CsCl-type FeCo
functional: MEAM (force field)
volume: 11.7 A^3/atom
experimental value: volume 11.66 Å³/atom (diffraction)